the study of adsorption in HSE06 (starting from r²SCAN's structures) run on Ni3CuAl4 in Im-3m, (110) surface finished: Ead of H using HSE06 = -0.39 eV, adsorption energy E_ads of CH3 calculated with the HSE06 hybrid functional = 1.02 eV, HSE06 adsorption energy of H relative to that of CH3 = -1.41 eV
r²SCAN run on Zn3TeO6 in R-3 finished: mean atomic volume = 11.2 A^3/atom [measured: Zn3TeO6 (C2/c): volume 11.32 Å³/atom (293 K, diffraction)]